{"compound": "MgCdPt2In2", "space_group": "P-4m2, tetragonal", "system": "+2% biaxial strain in the (001) plane", "method": "DFT-LDA", "DOS near EF (about ±0.2 eV) [states/eV per atom]": 0.425}
{"compound": "Pb3Ge3Si2", "space_group": "Pmm2", "method": "PET-OMat-S (machine-learned potential)", "Hill shear modulus [GPa]": 12.77, "isotropic Young's modulus in the Voigt–Reuss–Hill (VRH) scheme [GPa]": 34.82, "Poisson's ratio (Voigt–Reuss–Hill average)": 0.363, "polycrystalline P-wave velocity [km/s]": 3.076, "polycrystalline transverse sound velocity [km/s]": 1.425, "Debye temperature from elastic constants [K]": 154.6}
{"compound": "Hf4Mo", "space_group": "R-3m", "method": "MACE-MPA-0 (machine-learned potential)", "bulk modulus B [GPa]": 131}
{"compound": "rutile TiO2", "space_group": "P42/mnm, tetragonal", "method": "DFT-LDA", "atomic volume [Å³/atom]": 10.1, "experimental value": "volume = 10.38 Å³/atom (diffraction)"}